Calculated properties

r2SCAN+rVV10 predicts that Ba2CdTe3 (Pnma) has a volume of 37.4 A^3/atom. Measurements on it find a volume of 37.20 Å³/atom (293 K, diffraction).
r2SCAN predicts that ScCo2B2 (Imm2) has a volume of 10.2 A^3/atom.